{"compound": "Cs2SN2", "space_group": "R-3m, no. 166", "method": "BEEF-vdW", "remark": "without LO-TO splitting", "top zone-centre optical mode [cm-1]": 2252}
{"compound": "ScCdGa", "space_group": "P-6m2, no. 187", "method": "hybrid DFT (HSE06)", "remark": "without LO-TO splitting", "top zone-centre optical mode [cm-1]": 204}
{"compound": "zinc-blende SiGe", "space_group": "F-43m", "system": "+1.2% shear strain between [001] and [110]", "method": "DFT (r2SCAN)", "remark": "without LO-TO splitting", "top zone-centre optical mode [cm-1]": 418, "experimental value": "Si0.5Ge0.5 (diamond-type random alloy, Fd-3m): highest zone-centre phonon 490 cm⁻¹ (film, 300 K, Raman scattering)"}
{"compound": "TiSeTe", "space_group": "C2/m, no. 12", "method": "r2SCAN+rVV10", "remark": "without LO-TO splitting", "top zone-centre optical mode [cm-1]": 294}